CdSe (P3₁21); DFT-LDA; volume 23.6 Å³/atom; vs observed: CdSe (P63mc): volume = 28.05 Å³/atom (diffraction)
WTaCSi (R3m); DFT (PBE); volume 13.7 Å³/atom
Ta₂WMoS₈ (Pmm2), biaxially strained by -3% in the (010) plane; PBE+D3(BJ); volume 17.1 Å³/atom
MnFeNiO4 (Imma), at 2.5 GPa; DFT (PBEsol); volume 9.7 Å³/atom
B20 PtAl (P2₁3); DFT (PBEsol); volume 14.4 Å³/atom
YTaO₄ (P2₁), biaxially strained by +0.8% in the (001) plane; DFT (PBEsol); volume 11.8 Å³/atom; vs observed: unstrained YTaO4 (P2/c): volume = 12.25 Å³/atom (diffraction)
ScAlN₂ (P3m1), 12 GPa; DFT (PBE); volume 11.7 Å³/atom
PdPtGeSi (Pm); DFT (PBE); volume 16.1 Å³/atom
Pb₂CaTa₃O₉ (P4/mmm), biaxially strained by -0.5% in the (001) plane; PET-MAD-S 1.6 (machine-learned potential); volume 13.1 Å³/atom
BaCaHf₂O₆ (Pm), [010] axis strained uniaxially by +0.75%; PET-MAD-S 1.6 (machine-learned potential); volume 14.3 Å³/atom
Zn₅SSe₄ (R3m), biaxially strained by -0.5% in the (0001) plane; DFT (PBEsol); volume 21.5 Å³/atom
Hf3TiC4 (Pmmm), +1% biaxial strain in the (001) plane; PET-OMAD-S (machine-learned potential); volume 11.9 Å³/atom